First-principles data

When cubic GdAgIn6 (Fm-3m) is calculated with r²SCAN, the largest local moment is 7.19 Bohr magnetons, the net magnetization is 0.00 T, the absolute DOS spin polarization at EF is 0.0 % and the energy of the lowest non-ferromagnetic order relative to the ferromagnetic state is -18 meV per magnetic atom. We ran optB86b-vdW on LiSnN (P63mc) and found that its computed Eg^dir is 1.55 eV. When cadmium chromium sulfide thiospinel is calculated with GGA-PBE, the total magnetic moment per atom is 0.86 μB per atom. Experiment gives CdCr2S4 (Fd-3m) a net moment of 0.857 μB/atom (at 2 K, by SQUID magnetometry, on a single crystal). We ran GGA-PBE on orthorhombic Na2ZrCl6 (sodium hexachlorozirconate) (Pnnm) and found that its volume is 29.4 A^3/atom. We ran r2SCAN+rVV10 on EuCO3 (P63mc) and found that its volume is 12.5 A^3/atom. When orthorhombic Sr4CoO5 (Cmcm) is calculated with r²SCAN, the crystallographic density Dx is 5.11 g/cm^3 and the E_coh is 5.20 eV per atom. When tetragonal LaIr2B2 (P4/nmm) is calculated with r²SCAN, the crystallographic density Dx is 11.60 g/cm^3, the energy above the convex hull of competing phases is 286 meV/atom, the E_coh is 6.67 eV per atom and the density of states at the Fermi energy is 0.41 per eV per atom. We ran r2SCAN+rVV10 on AgSbF9 (P1) and found that its largest local moment is 0.53 Bohr magnetons, its net magnetization is 0.00 T and its energy of the lowest non-ferromagnetic order relative to the ferromagnetic state is -1 meV per magnetic atom. We ran r²SCAN on Na3As (P63/mmc) and found that its crystallographic density Dx is 2.42 g/cm^3, its energy above the convex hull of competing phases is -243 meV/atom and its E_coh is 2.08 eV per atom. In experiments on it, the density is 2.37 g/cm³ (X-ray density). We ran HSE on cubic Li6NBr3 (Fm-3m) and found that its total magnetic moment per atom is 0.00 μB per atom. We ran r2SCAN+U on monoclinic Li7Mn2O9 (Cm) and found that its total magnetic moment per atom is 0.17 μB per atom. We ran r2SCAN+rVV10 on trigonal SrBrCl (P3m1) and found that its heat of formation is -2.59 eV per atom. When rock-salt SrSe (Fm-3m) is calculated with GGA-PBE, the total magnetic moment per atom is 0.00 μB per atom. We ran r2SCAN+rVV10 with independent particles and HSE06's gap, at long wavelengths on KCaBi (P4/nmm) (gap: HSE06, wavelength: 589, thickness: 500) and found that its independent-particle refractive index in the long-wavelength limit is 2.64 and its static birefringence Δn (IPA) is 0.050. We ran r2SCAN+U on monoclinic ferric phosphate (P2_1/c) and found that its bulk modulus B0 is 58 GPa. When FePO4 (P3121) is measured, the bulk modulus is 24.2 GPa (high-pressure neutron powder diffraction). When tetragonal RbBr3 (rubidium tribromide) (I4/mcm) is calculated with r²SCAN, the total magnetic moment per atom is 0.00 μB per atom. When La2Y2N2Te3 (C2/m) is calculated with r2SCANh, the computed Eg^dir is 2.10 eV and the crystallographic density Dx is 5.92 g/cm^3. We ran r2SCAN+rVV10 on tetragonal Cs2HgPdI6 (I4/mmm) and found that its total magnetic moment per atom is 0.00 μB per atom. When hexagonal KMgI3 (P6_3/mmc) is calculated with r2SCAN+rVV10, the crystallographic density Dx is 3.82 g/cm^3, the energy above the convex hull of competing phases is 60 meV/atom and the E_coh is 2.77 eV per atom. When tetragonal Ar2K3F3 (I4/mmm) is calculated with r2SCAN+rVV10, the crystallographic density Dx is 2.15 g/cm^3, the energy above the convex hull of competing phases is 55 meV/atom and the E_coh is 2.87 eV per atom. We ran r²SCAN on triclinic CuAs2P2Br (P-1) and found that its crystallographic density Dx is 4.28 g/cm^3, its energy above the convex hull of competing phases is 15 meV/atom and its E_coh is 3.14 eV per atom. When monoclinic NaFeCr2O8 (C2/m) is calculated with GGA-PBE, the crystallographic density Dx is 3.03 g/cm^3, the energy above the convex hull of competing phases is -25 meV/atom and the E_coh is 4.99 eV per atom. When Rb2FeCl6 (I4/mmm) is calculated with GGA-PBE, the total magnetic moment per atom is 0.44 μB per atom. When cubic K4I3Br (Pm-3m) is calculated with GGA-PBE, the crystallographic density Dx is 2.89 g/cm^3, the energy above the convex hull of competing phases is 11 meV/atom and the E_coh is 2.66 eV per atom. We ran r²SCAN on trigonal CdSO4 (cadmium sulphate) (P3_121) and found that its G is 26.7 GPa and its E is 66 GPa. When cubic Hf3Ni3Sb4 (I-43d) (compare: mixture) is calculated with RPBE, the volume calculated with the RPBE functional is 19.29 A^3/atom and the formation energy computed using the RPBE functional is -0.525 eV per atom. When monoclinic RbZnPO4 (rubidium zinc phosphate) (P2_1) is calculated with r²SCAN, the r2SCAN-calculated ε_inf is 2.53. We ran r2SCAN+D4 on triclinic (SBr2Cl)(SO3Cl) (P-1) and found that its total magnetic moment per atom is 0.00 μB per atom. We ran r2SCANh on hexagonal perovskite Ba5Ta4O15 and found that its volume is 14.3 A^3/atom. In the lab, Ba5Ta4O15 (P-3m1) shows a volume of 14.29 Å³/atom (298 K, diffraction). We ran GGA-PBE on La2MoO6 (Fm-3m) and found that its volume is 13.2 A^3/atom. Experiment gives La2MoO6 (I-42m) a volume of 14.85 Å³/atom (diffraction). We ran r²SCAN on HgPdV2S4 (C2/m) (no spin) and found that its crystallographic density Dx is 6.30 g/cm^3, its E_coh is 3.93 eV per atom and its density of states at the Fermi energy is 0.615 per eV per atom. We ran HSE on orthorhombic Ba3Ho2O6 (Cmcm) (remark: 4f levels left out) and found that its computed bandgap energy is 4.04 eV.